DFT results

Calculations on LuCu2O4 in I41/a with r²SCAN+U with the gap of HSE06, with independent particles yield a k_film(248 nm) of 1.26 and a thin-film refractive index (n) at λ = 248 nm of 1.96.
With r²SCAN, we obtain for epsilon-FeSi in P213 a degree of cancellation of the positive thermal expansivity contribution by negative-γ phonon modes at room temperature (r2SCAN meta-GGA) of 0.00 %, a mean linear thermal expansion coefficient at room temperature within the full quasi-harmonic approximation (r2SCAN) of 8.7 ppm/K and a r2SCAN thermal pressure coefficient in the high-temperature limit of 5.41 MPa/K. Experimentally, it has a linear thermal expansion coefficient of 15.7 10⁻⁶/K (polycrystal, 273 K, dilatometry).
With r²SCAN, we obtain for the (201) surface of Zr4C2O in C2/m a work function φ of 3.42 eV.
Calculations on Sc2Si3 in Fdd2 with r²SCAN yield a mass per unit volume of 3.50 g/cc, an E_compound − E_competing phases of 87 meV per atom, an atomization energy per atom of 5.02 eV/atom and a D(E_F) of 0.33 per eV per atom.
With r²SCAN+U, we obtain for Ni11NbO8(BO3)4 in Pm a V/N of 9.5 Å³ per atom.
With r²SCAN, with HSE06's ε∞, we obtain for Al3CrO6 in R3 a maximum thickness-mode coupling k_t² for longitudinal bulk acoustic waves of 0.6 %, a maximum piezoelectric voltage constant g_33 of 15.8 mV m/N, a maximum energy harvesting figure of merit e31,f²/ε of 1.0 GPa and a largest squared coupling factor of the thickness-shear mode of 0.9 %.
Calculations on Lu2CuO4 in I4/mmm with r²SCAN+U yield a mass per unit volume of 9.65 g/cc and an E_compound − E_competing phases of 84 meV per atom.
Calculations on ScMg2Sn in P4/mmm with r²SCAN yield a modulus of elasticity in shear of 47 GPa and a modulus of elasticity of 112 GPa.
Calculations on Cs2Mg2Te3 in C2/m with r²SCAN+rVV10 with independent particles and HSE06's gap yield a polarization anisotropy of the absorption onset of 0.43 eV, a high-frequency dielectric constant ε_∞ in the independent-particle approximation of 4.63, a theoretical maximum solar cell efficiency for a film 500 nm thick of 4.2 % and an optical absorption coefficient α at 589 nm of 0.00 per μm.
Calculations on MgZnSe2 in P-4m2 with HSE yield a calculated lowest direct bandgap of 2.94 eV.
With HSE, we obtain for TiO(SO4) in Pna21 a calculated lowest direct bandgap of 4.21 eV.
Calculations on BaScO3 in Pm-3m with r²SCAN, for the best-conducting or the mean polarisation yield a ħω_p of the lowest plasmon (most conductive polarisation or polarisation average) of 1.40 eV.
Calculations on GaHf3N2 in P63/mmc with r²SCAN, from the Fermi surface yield a mean plasma frequency of 3.12 eV.
With r²SCAN, we obtain for the RuPSe (100) surface in P21/c a work function φ of 4.89 eV.
With RPBE, we obtain for the MgAu2 (131) surface in Cmcm (remark: on (131), next to Au) a RPBE energy barrier for dissociative chemisorption of H2(g) of 1.02 eV and a RPBE energy of the H2 dissociation transition state relative to the gas-phase molecule and clean surface of 1.02 eV.
With DD-r²SCANH with spin-orbit coupling, we obtain for ZnAlAsS in R3m a calculated E_gap of 2.54 eV.
With r²SCAN+rVV10, we obtain for half-Heusler YPdSb a mass per unit volume of 7.50 g/cc, an E_compound − E_competing phases of -130 meV per atom and an atomization energy per atom of 5.10 eV/atom.
With BSE on r²SCAN, we obtain for wurtzite GaP a P K-edge linear dichroism of 0.06 Mb and an energy of the first P K-edge peak below the conduction band minimum (BSE) of -1.4 eV.
With GGA-PBEsol, we obtain for AcPd2Ge2 in I4/mmm a V/N of 19.9 Å³ per atom.
Calculations on GaPSe2S2 in C2 with HSEsol yield a V/N of 23.9 Å³ per atom.
With r²SCAN+rVV10, we obtain for the InSn2I5 (213) surface in I4/mcm (remark: perhaps lowered by a distortion) a surface energy per unit area of 0.22 J m⁻².
Calculations on VO2(M1) with PBEsol+U, of the electrons alone, at long wavelengths yield a birefringence δ of 0.234 and a n of 3.323. When it is measured, the refractive index is 2.76 (at 3400 nm).
With Boltzmann equation in r²SCAN, we obtain for BiZrO4 in P-1 a relative coherence contribution to the lattice thermal conductivity at room temperature (BTE, r2SCAN) of 23.44 %, a ratio of maximum to minimum directional lattice thermal conductivity at room temperature from the Boltzmann transport equation with the r2SCAN functional of 1.18, a κ_lat along the lowest-conductivity axis (T = 300 K, BTE, r²SCAN) of 2.14 W/(m K), an average phonon linewidth-to-frequency ratio at room temperature from the Boltzmann transport equation with r2SCAN of 3.16 %, an average lattice thermal conductivity at room temperature from the Boltzmann transport equation with r2SCAN of 2.35 W/(m K) and a direction-averaged κ_L (r2SCAN, 300 K, 20 nm grains) of 1.5 W/(m K).
With r²SCAN+rVV10, we obtain for NaNdBr4 in P2/c a modulus of elasticity in shear of 7 GPa and a modulus of elasticity of 20 GPa.
With r²SCAN, we obtain for Nd2Zr2O7 in Fd-3m a V/N of 14.0 Å³ per atom. In the lab, Nd2Zr2O7 (Fd-3m) shows a volume of 13.86 Å³/atom (diffraction).
With HSE06, with r²SCAN's spin-orbit correction, we obtain for Ca3AlSb3 in Pnma a calculated photodiode band gap of 0.63 eV.
With r²SCAN, we obtain for the Sc5Pb3 (0001) surface in P63/mcm a surface energy per unit area of 0.99 J m⁻².
With r²SCAN+DMFT at 600 K, paramagnetic, we obtain for CaV2O5 in Pmmn (double counting: following, kelvin: 600) a paramagnetic DMFT band gap of 1.2 eV, a maximum single-axis long-lived local moment of the paramagnetic phase from DMFT of 0.99 Bohr magnetons and a maximum instantaneous local moment along a single axis (DMFT) of 1.56 Bohr magnetons.
With r²SCAN, we obtain for CaLaMgTaO6 in Pc a magnetization M of 0.00 Bohr magnetons per atom.
Calculations on HgP in Pa-3 (temperature: 300) with Boltzmann equation in r²SCAN yield a mean phonon thermal conductivity at room temperature calculated with the r2SCAN functional of 1.48 W/(m K), a κ_lat along the lowest-conductivity axis (T = 300 K, BTE, r²SCAN) of 1.48 W/(m K), a ratio of maximum to minimum directional lattice thermal conductivity at room temperature from the Boltzmann transport equation with the r2SCAN functional of 1.00, an average phonon linewidth-to-frequency ratio at room temperature from the Boltzmann transport equation with r2SCAN of 3.27 % and a relative coherence contribution to the lattice thermal conductivity at room temperature (BTE, r2SCAN) of 6.21 %.
With r²SCAN+D4, we obtain for ZrGeTe in P4/nmm a modulus of elasticity in shear of 40 GPa and a modulus of elasticity of 93 GPa.
With r²SCAN+rVV10, we obtain for RbYTe2 in P63/mmc a bulk modulus B_0 of 32 GPa.